compound, symmetry, case, method, remark, result, experimental value
InLiAsCl, R3m, "(112̄0) face, 8.4 Å thick film", PBE+D4, doubtful: it includes the strain energy of another functional's geometry, surface energy 0.45 J m⁻², -
BiBr₃, P3̄1m, "point defect Te_Br, 16.7% Te doping", PBE0@PBE, -, calculated E_LUMO − E_HOMO 1.774 eV; total spin moment m_s of the cell 1 μ_B; max. atomic spin moment m_s 0.340 μ_B, -
In₄Te₂SeS, Cm, "two-dimensional crystal, layer number N = 1", rev-vdW-DF2, -, enthalpy of formation -0.33 eV atom⁻¹, -
D0a Ni₃Mo, -, -, EAM (force field), doubtful: it relaxed to a cell whose proportions differ from the given one's by over 8%, atomic volume 12.0 Å^3/atom, volume = 11.90 Å³/atom (diffraction)
Pd, Fm3̄m, -, r²SCAN+SOC, -, atomic volume 14.9 Å^3/atom, volume = 14.75 Å³/atom (diffraction)
Ga₄Al₃ScS₁₂, R3, -, DFT (PBE), -, atomic volume 18.6 Å^3/atom, -
rutile VO2, P42/mnm, "(100) surface, 4.5 Å film", MACE-MPA-0 (machine-learned potential), -, surface energy 0.83 J m⁻², -
In3PAs2, P3m1, "(11-20) surface, 4.3 Å film", PET-OMAD-S (machine-learned potential), -, surface energy 0.50 J m⁻², -
AuPd, P4/nmm, "(1 0 0) face, 8.6 Å thick film", revPBE, doubtful: it includes the strain energy of another functional's geometry, surface energy 1.08 J m⁻², -
BeSnP2, I-42d, "(110) surface, 7.6 Å film", r²SCAN+D3(BJ), -, calculated energy band gap 0.91 eV, -
Zn₅Mg₂O₇, R3m, "point defect V_O[0] (site 1 of 7), 42 atoms/cell", DFT (r2SCAN), -, mean outward NN displacement Δr around the defect -0.075 Å; max. displacement of host atoms 0.295 Å, -
Si₄Ge₃C, P4̄3m, "point defect V_C[0], 64 atoms/cell", DFT (r2SCAN), -, N(E) within ~0.4 eV of E_F 0.146 states/eV per atom, -
WCa₂N₂, C2/m, "(0 1 0) face, 10.3 Å thick film", PET-MAD-S 1.6 (machine-learned potential), -, surface energy 0.95 J m⁻², -
Sr₂Na₂CS, P6̄, "point defect V_Na[0] (6-fold site), 36 atoms per supercell, pure elements as reference", PET-OMat-S+D3(BJ) (machine-learned potential), -, formation enthalpy 0.36 eV, -
ZrHfSe4, I-4m2, "(100) surface, 5.3 Å film", DFT (PBEsol), -, mean nearest-neighbour distance 2.524 Å; geometric slab thickness excluding atomic radii 3.339 Å; minimum nearest-neighbour distance 2.460 Å, -
Nb₂TaSrC₆, Cm, -, PET-MAD-S 1.6 (machine-learned potential), -, enthalpy of formation -0.05 eV atom⁻¹, -
MoWN₂, P3m1, "(112̄0) face, 8.7 Å thick film", PET-MAD-S 1.6 (machine-learned potential), -, surface energy 1.36 J m⁻², -
AlGaPSb, R3m, -, PET-MAD-S 1.6 (machine-learned potential), -, lowest zone-centre optic mode frequency (negative when imaginary) 59.82 cm^-1, -
Co3Ni2Si10, Immm, -, MACE-MPA-0 (machine-learned potential), -, enthalpy of formation -0.46 eV atom⁻¹, -
InGa₂P₂As, Imm2, "(0 1 0) face, 12.0 Å thick film", DFT (PBE), doubtful: it includes the strain energy of another functional's geometry, surface energy 0.70 J m⁻², -
NiFeMn, P3m1, "point defect Mn_Fe[0], 27 atoms per supercell, pure elements as reference", DFT (PBEsol), -, formation enthalpy -0.14 eV, -
SnAu₂S₃, Cc, "point defect S_Au[0] (site 1 of 2), 36 atoms/cell", DFT (r2SCAN), -, total spin moment m_s of the cell 1 μ_B; max. atomic spin moment m_s 0.130 μ_B, -
Mo₂Se₃Te, P3m1, "point defect Mo_Se[0] (site 1 of 3), 24 atoms/cell", rev-vdW-DF2, -, mean outward NN displacement Δr around the defect -0.081 Å; max. displacement of host atoms 0.081 Å, -
SnZnSb₂, -, "(110)-oriented film, roughly 9 Å in thickness, outermost Sb sites occupied by P", HSE06@PBE, -, calculated lowest direct band-gap energy E_dir 0.939 eV, -